Calculations on NaCl-type HfO with DFT-LDA yield a volume of 11.2 Å³/atom.

Calculations on Nb3 O9 Pb2 Sn1 (P-3m1, no. 164) (ε_[11-20] = +1%, uniaxial) with vdW-DF-cx yield a density of states within about 0.4 eV of the Fermi level of 0.349 states/eV per atom.

Calculations on Pt4Mn3Al (Im-3m) (on the lattice of Ni4Mn3Al) with DFT (PBE) yield a net moment of 1.37 μB/atom.

With HSE06@PBE, we obtain for Ga7 In1 Se8 (P3m1, no. 156) (applied [1-100]–[0001] shear of +3.6%) a calculated smallest direct gap of 1.509 eV.

Calculations on Co3 Mg1 O4 (Pm, no. 6) with SevenNet-l3i5 (machine-learned potential) yield a lowest optical phonon at the zone centre (negative if imaginary) of 99.99 cm⁻¹.

Calculations on Re1 S2 Te2 Zr1 (P-6m2, no. 187) (at a pressure of 0.5 GPa) with r2SCAN+D3(BJ) yield a lattice constant a of 3.399 Å, a lattice constant c of 13.53 Å, a density of 7.316 g/cm³, a mean distance to the nearest neighbour of 2.663 Å, a shortest distance from S to its first shell of neighbours of 2.414 Å and a longest distance from S to its first shell of neighbours of 2.414 Å.

Experiment gives GeO2 (P42/mnm) a band gap of 4.68 eV (rutile, 10 K, optical absorption). With PW91, we obtain for rutile GeO2 (P42/mnm) a calculated band gap of 1.15 eV.

Calculations on Al1 La2 O6 Sc1 (R-3, no. 148) with PBE0 yield a calculated band gap of 6.93 eV.

When unstrained O3 W1 (P21/c) is measured, the volume is 13.22 Å³/atom (diffraction). Calculations on O3 W1 (P-421m, no. 113) (ε_[110] = +1.5%, uniaxial) with MACE-MPA-0 (machine-learned potential) (remark: doubtful) yield a volume of 14.5 Å³/atom.

With DFT (r2SCAN), we obtain for wurtzite AlSb a lowest optical phonon at the zone centre (negative if imaginary) of 50.36 cm⁻¹.

With DFT (r2SCAN), we obtain for S8 Sn3 Zr1 (R-3m, no. 166) a volume of 23.8 Å³/atom.

Calculations on Ga3 In1 Se4 (P3m1, no. 156) with HSE06@PBE yield a calculated band gap of 1.23 eV.